{"compound": "LiBaSbS₃", "space_group": "Pbam", "method": "Boltzmann equation in r²SCAN", "share of the lattice thermal conductivity that is tunnelling between modes at 300 K by the Boltzmann equation in r2SCAN [%]": 15.35, "mean width of the phonons, as a share of their frequency, at 300 K by the Boltzmann equation in r2SCAN [%]": 3.24}
{"compound": "perovskite CaCrO₃", "method": "DFT (r2SCAN)", "computed band gap [eV]": 0.39}
{"compound": "AlGeP", "space_group": "R3m", "method": "DFT (r2SCAN)", "bulk modulus [GPa]": 83}
{"compound": "BiZr₄Te₃", "space_group": "Pmmn", "method": "DFT (r2SCAN)", "volume [Å³ per atom]": 26.8}
{"compound": "fcc Ru", "method": "DFT (r2SCAN)", "energy of formation [eV per atom]": 0.12}
{"compound": "La₃InO₆", "space_group": "Cmc2₁", "method": "HSE06, on the structure from r²SCAN", "electronic permittivity in HSE06": 3.93}
{"compound": "SnP2Se6", "space_group": "R3", "system": "(0001) surface", "method": "DFT (r2SCAN)", "surface energy [J/m²]": 0.04}
{"compound": "MgAu₂", "space_group": "Pnma", "system": "start: r²SCAN", "method": "G0W0@r²SCAN", "lifetime of electrons at 2 eV by G0W0 [fs]": 13.0, "inelastic mean free path of electrons at 2 eV by G0W0 [nm]": 13.3, "lifetime of holes at 2 eV by G0W0 [fs]": 12.1, "inelastic mean free path of holes at 2 eV by G0W0 [nm]": 9.0, "inelastic mean free path of electrons at 5 eV by G0W0 [nm]": 3.3}
{"compound": "ZnSe", "method": "Boltzmann equation in r²SCAN+rVV10", "share of the lattice thermal conductivity that is tunnelling between modes at 300 K by the Boltzmann equation in r2SCAN [%]": 0.93, "ratio of the best direction's lattice thermal conductivity to the worst's at 300 K by the Boltzmann equation in r2SCAN": 1.00, "lattice thermal conductivity in its worst direction at 300 K by the Boltzmann equation in r2SCAN [W/(m K)]": 20.77, "mean width of the phonons, as a share of their frequency, at 300 K by the Boltzmann equation in r2SCAN [%]": 1.06, "mean lattice thermal conductivity in r2SCAN with dispersion forces at 300 K [W/(m K)]": 20.8, "expt.": "thermal conductivity 13.3 W/(m K) (295 K)"}
{"compound": "Zr3Te2", "space_group": "I4/mmm", "method": "vdW-DF3-opt2", "volume [Å³ per atom]": 24.9}
{"compound": "GaP", "method": "derived from AMSET without the carriers' screening of phonons (r²SCAN's bands fitted to HSE06's, with spin-orbit coupling), and from the phonons' Boltzmann equation (r²SCAN)", "peak figure of merit with electrons at 600 K for the lattice scaled from 300 K": 0.069}
{"compound": "Mn3Fe3Ga2", "space_group": "P-6m2", "method": "Meep, on r²SCAN", "wire-grid extinction ratio at 248 nm [dB]": 25.5, "wire-grid transmittance at 248 nm [%]": 44}